Mg3La4Ge [P4/mmm, No. 123] was studied in r2SCAN, where its density of states within about 0.2 eV of the Fermi energy equals 0.937 states/eV per atom.
MoRu6Co [Cmm2, No. 35] (+1.6% uniaxial strain along [010]) was studied in LDA, where its density of states within about 0.2 eV of the Fermi energy equals 1.018 states/eV per atom.
ScIrPdB2 [I-4m2] (on the lattice of ScIrCoB2) was studied in r2SCAN+rVV10, where its density of states within about 0.2 eV of the Fermi energy equals 0.279 states/eV per atom.
Ti2FeIr2CoAl2 [P-4m2, No. 115] was studied in PBEsol, where its density of states within about 0.2 eV of the Fermi energy equals 0.333 states/eV per atom, its spin polarisation in the vicinity of the Fermi level equals 14.38 % and its largest single-site spin moment (m_max) equals 0.942 μ_B.
Hf5Pb [Cmmm, No. 65] was studied in rev-vdW-DF2, where its density of states within about 0.2 eV of the Fermi energy equals 0.861 states/eV per atom.
Within rVV10+U, GdPd2Ga3 [P6/mmm] is found to have a density of states within about 0.2 eV of the Fermi energy of 0.364 states/eV per atom, a spin polarisation in the vicinity of the Fermi level of -4.55 % and a largest single-site spin moment (m_max) of 6.904 μ_B.
Mg5Pd4Fe [P4/mmm] was studied in r2SCAN (remark: doubtful), where its density of states within about 0.2 eV of the Fermi energy equals 0.372 states/eV per atom.
Within r2SCAN, Ba2TaPbO6 [P4/mmm, No. 123] is found to have a density of states within about 0.2 eV of the Fermi energy of 0.077 states/eV per atom, a G_VRH of 70.34 GPa, an isotropic Young's modulus in the Voigt–Reuss–Hill (VRH) scheme of 177.6 GPa, a C11 of 278.3 GPa, a C12 of 74.48 GPa and a C13 of 55.95 GPa.
Within r2SCAN+rVV10, CrMnSe4 [C2/m, No. 12] is found to have a density of states within about 0.2 eV of the Fermi energy of 0.306 states/eV per atom, a spin polarisation in the vicinity of the Fermi level of 49.96 % and a largest single-site spin moment (m_max) of 3.319 μ_B.
U2Pt2In [P4/mbm, No. 127] was studied in r2SCAN (remark: not the ground state), where its density of states within about 0.2 eV of the Fermi energy equals 1.184 states/eV per atom, its spin polarisation in the vicinity of the Fermi level equals 43.29 % and its largest single-site spin moment (m_max) equals 2.287 μ_B.
Within PBEsol, B4NAsSb2 [Amm2, No. 38] is found to have a density of states within about 0.2 eV of the Fermi energy of 0.118 states/eV per atom.
Within MS1, InB3As4 [Cm, No. 8] is found to have a density of states within about 0.2 eV of the Fermi energy of 0.194 states/eV per atom.
Within optB86b-vdW, InPd6Te [P4/mmm, No. 123] (+1% uniaxial strain along [110]) is found to have a density of states within about 0.2 eV of the Fermi energy of 0.527 states/eV per atom.
NbSn2Te6 [C2/m, No. 12] was studied in PBEsol, where its density of states within about 0.2 eV of the Fermi energy equals 0.537 states/eV per atom.
Re3Se2Te4 [P-6m2, No. 187] was studied in LDA, where its density of states within about 0.2 eV of the Fermi energy equals 1.053 states/eV per atom and its largest single-site spin moment (m_max) equals 0.000 μ_B.
BePb3Te3S [R3m, No. 160] (on the lattice of BeHg3Te3S) was studied in TASK, where its density of states within about 0.2 eV of the Fermi energy equals 0.094 states/eV per atom.
Nb2AlC MAX phase (+3.6% shear strain between [1-100] and [11-20]) was studied in r2SCAN, where its density of states within about 0.2 eV of the Fermi energy equals 0.368 states/eV per atom, its energy relative to the unstrained structure equals 6.488 meV atom⁻¹ and its shear stress τ equals 3.736 GPa.
CaLaFe4Ge4 [P4/mmm, No. 123] was studied in PBEsol, where its density of states within about 0.2 eV of the Fermi energy equals 0.939 states/eV per atom, its spin polarisation in the vicinity of the Fermi level equals -49.29 %, its G_VRH equals 52.85 GPa, its isotropic Young's modulus in the Voigt–Reuss–Hill (VRH) scheme equals 137.3 GPa, its C11 equals 200.3 GPa and its C12 equals 65.35 GPa.
NbW4Cr5 [P4/mmm, No. 123] was studied in LDA, where its density of states within about 0.2 eV of the Fermi energy equals 0.669 states/eV per atom.
YGa3 [Pm-3m] (on the lattice of YPt3) was studied in WC, where its density of states within about 0.2 eV of the Fermi energy equals 0.368 states/eV per atom and its average v_F equals 8.111 10⁵ m/s.
Rh3Cu2 [R-3m] was studied in optPBE-vdW, where its density of states within about 0.2 eV of the Fermi energy equals 1.124 states/eV per atom.
As measured, unstrained NbCo2Al (Fm-3m) has an ordered moment of 0.67 μB (for Co). NbCo2Al [Fm-3m, No. 225] (on the lattice of NbIr2Al) was studied in PBEsol, where its density of states within about 0.2 eV of the Fermi energy equals 0.299 states/eV per atom, its average v_F equals 3.448 10⁵ m/s, its spin polarisation in the vicinity of the Fermi level equals 93.59 % and its largest single-site spin moment (m_max) equals 1.088 μ_B.
In the lab, PuSb (Fm-3m) shows an ordered moment of 0.75 μB (single crystal, for Pu, neutron diffraction). rocksalt PuSb was studied in HSE06, where its density of states within about 0.2 eV of the Fermi energy equals 1.473 states/eV per atom, its spin polarisation in the vicinity of the Fermi level equals 88.74 % and its largest single-site spin moment (m_max) equals 5.106 μ_B.
Hf2In2C [R-3m, No. 166] (-1.5% biaxial strain in the (0001) plane) was studied in r2SCAN+SOC, where its density of states within about 0.2 eV of the Fermi energy equals 0.371 states/eV per atom.
Sc2MnCdC [P4/mmm, No. 123] was studied in SOGGA (remark: not the ground state; doubtful), where its density of states within about 0.2 eV of the Fermi energy equals 0.694 states/eV per atom.
Within r2SCAN, ZrIr2Si [Cmcm] (-2.25% biaxial strain in the (010) plane, other dimensions held) is found to have a density of states within about 0.2 eV of the Fermi energy of 0.527 states/eV per atom, an energy relative to the unstrained structure of 31.85 meV atom⁻¹ and a direction-averaged in-plane stress σ_ip (positive for tension) of -15.35 GPa.
Within HSEsol+SOC, In3Ag2Co2Sb3 [P3m1, No. 156] (-3.6% uniaxial strain along [1-100], other dimensions held) is found to have a density of states within about 0.2 eV of the Fermi energy of 0.339 states/eV per atom, an energy relative to the unstrained structure of 10.84 meV atom⁻¹ and a stress along the uniaxial loading direction (positive for tension) of -4.941 GPa.
Within r2SCAN, HfZrIrCo [F-43m, No. 216] (remark: not the ground state) is found to have a density of states within about 0.2 eV of the Fermi energy of 0.478 states/eV per atom, an average v_F of 4.241 10⁵ m/s, a spin polarisation in the vicinity of the Fermi level of 49.37 %, a G_VRH of 73.79 GPa, an isotropic Young's modulus in the Voigt–Reuss–Hill (VRH) scheme of 194.3 GPa and a C11 of 273.0 GPa.
CrRuFe2 [P4/mmm, No. 123] (+0.8% uniaxial strain along [110]) was studied in AM05+SOC (remark: doubtful), where its density of states within about 0.2 eV of the Fermi energy equals 1.186 states/eV per atom, its largest single-site spin moment (m_max) equals 1.272 μ_B and its largest magnitude of the atomic orbital moment μ_L equals 0.039 μ_B.
Ca2Ir4InGe3 [P-4m2, No. 115] (-3.6% uniaxial strain along [001]) was studied in PBEsol, where its density of states within about 0.2 eV of the Fermi energy equals 0.440 states/eV per atom, its energy relative to the unstrained structure equals 7.227 meV atom⁻¹ and its stress along the uniaxial loading direction (positive for tension) equals -3.696 GPa.
CsCl-type VRu was studied in SCAN, where its density of states within about 0.2 eV of the Fermi energy equals 1.501 states/eV per atom and its average v_F equals 3.332 10⁵ m/s.
Mn3N [P6322, No. 182] was studied in rMS-RPBEl, where its density of states within about 0.2 eV of the Fermi energy equals 0.526 states/eV per atom, its spin polarisation in the vicinity of the Fermi level equals 9.73 % and its largest single-site spin moment (m_max) equals 2.982 μ_B.